{"formula": "PtNiGe", "sg": "Pm", "xc": "SevenNet-0 (machine-learned potential)", "mean atomic volume [Å^3/atom]": 14}
{"formula": "Li2AsCl", "sg": "P-6m2", "case": "at 8 GPa", "xc": "PBEsol", "mean atomic volume [Å^3/atom]": 15}
{"formula": "wurtzite BP", "sg": "P6₃mc", "case": "+3% uniaxial strain along [11-20]", "xc": "GFN1-xTB (tight binding)", "mean atomic volume [Å^3/atom]": 12, "measured": "unstrained BP (F-43m): volume = 11.77 Å³/atom (diffraction)"}
{"formula": "Co7Cu3", "sg": "Amm2", "xc": "PBEsol", "mean atomic volume [Å^3/atom]": 11}
{"formula": "ZrWMo", "sg": "Imma", "case": "+1% biaxial strain in the (001) plane", "xc": "EAM (force field)", "mean atomic volume [Å^3/atom]": 19}
{"formula": "orthorhombic NiGe", "xc": "PBE", "mean atomic volume [Å^3/atom]": 14, "measured": "volume = 13.40 Å³/atom (diffraction)"}
{"formula": "hcp Mg", "sg": "P6₃/mmc", "xc": "SCAN", "mean atomic volume [Å^3/atom]": 22, "measured": "volume = 23.79 Å³/atom (diffraction)"}
{"formula": "TaMo₅", "sg": "P2/m", "xc": "EAM (force field)", "mean atomic volume [Å^3/atom]": 16}
{"formula": "Zr2Ru2AsP", "sg": "P-6", "xc": "PBEsol", "mean atomic volume [Å^3/atom]": 16}
{"formula": "rock-salt VN", "xc": "PET-OMat-S (machine-learned potential)", "mean atomic volume [Å^3/atom]": 9, "measured": "volume = 8.82 Å³/atom (293 K, diffraction)"}
{"formula": "CsTlF₃", "sg": "Fm3̄m", "case": "-0.8% biaxial strain in the (110) plane", "xc": "PBEsol", "mean atomic volume [Å^3/atom]": 21}
{"formula": "ZrTiSe₄", "sg": "P4̄m2", "xc": "PBE", "mean atomic volume [Å^3/atom]": 23, "measured": "ZrTiSe4 (P2/m): volume = 23.13 Å³/atom (diffraction)"}
{"formula": "Ni₃Fe", "sg": "C2/m", "case": "+1% biaxial strain in the (001) plane", "xc": "EAM (force field)", "mean atomic volume [Å^3/atom]": 11, "measured": "unstrained Ni3Fe (Pm-3m): volume = 11.14 Å³/atom (diffraction)"}
{"formula": "LaLuO₃", "sg": "P6₃/mmc", "xc": "PBEsol", "mean atomic volume [Å^3/atom]": 16}
{"formula": "BaZnCO3F2", "sg": "P63/m", "case": "+1.5% biaxial strain in the (10-10) plane", "xc": "PBEsol", "mean atomic volume [Å^3/atom]": 13, "measured": "unstrained BaZnCO3F2 (P63/m): volume = 12.56 Å³/atom (diffraction)"}
{"formula": "Ca₂HfGeO₆", "sg": "P4/mmm", "xc": "PBE", "mean atomic volume [Å^3/atom]": 12}
{"formula": "CuAl₇", "sg": "R3̄m", "xc": "PBE", "mean atomic volume [Å^3/atom]": 16}
{"formula": "InGaAl₂O₆", "sg": "Cm", "case": "+1% biaxial strain in the (001) plane", "xc": "LDA", "mean atomic volume [Å^3/atom]": 10}
{"formula": "LiMoPO5", "sg": "Pnma", "case": "+0.5% biaxial strain in the (100) plane", "xc": "LDA", "mean atomic volume [Å^3/atom]": 11}
{"formula": "CsCu₃S₂", "sg": "C2/m", "xc": "PET-OMat-S (machine-learned potential)", "mean atomic volume [Å^3/atom]": 20}
{"formula": "Pt₂Ni₂GeSi₃", "sg": "Pm", "case": "+1% uniaxial strain along [010]", "xc": "PET-OMat-S (machine-learned potential)", "mean atomic volume [Å^3/atom]": 14}
{"formula": "rock-salt SrO", "sg": "Fm-3m", "case": "at 10 GPa", "xc": "r2SCAN", "mean atomic volume [Å^3/atom]": 16, "measured": "SrO (Fm-3m) at ambient pressure: volume = 14.99 Å³/atom (diffraction)"}
{"formula": "SnZnO₂", "sg": "R3m", "xc": "PBE", "mean atomic volume [Å^3/atom]": 16}
{"formula": "KScHf₂O₆", "sg": "Amm2", "xc": "PET-OMat-S (machine-learned potential)", "mean atomic volume [Å^3/atom]": 14}